Calculated properties

| crystal | space group | method | atomic volume [Å^3/atom] | measured |
|---|---|---|---|---|
| SrMg2 Laves phase | - | MACE-MPA-0 (machine-learned potential) | 31.5 | volume = 31.40 Å³/atom (diffraction) |
| AlB5As6 | Amm2 | GFN1-xTB (tight binding) | 17.4 | - |